Calculated properties

[DFT (LDA)] ZnTe (P6422): shear modulus (Hill average) = 31.62 GPa, Young's modulus (Hill average) = 80.80 GPa, energy relative to the zinc blende structure = 139.9 meV/atom, Poisson's ratio (Hill average) = 0.278, longitudinal speed of sound in a polycrystal = 3.978 km/s; vs observed: ZnTe (F-43m): shear modulus 23.4 GPa, Young's modulus 61.1 GPa, Poisson's ratio 0.3 (isotropic average of measured elastic constants), longitudinal speed of sound 3.8 km/s (298 K)
[DFT (LDA)] NdAlGe (I41md), +1.2% equibiaxial strain in (001): volume = 21.4 Å³ per atom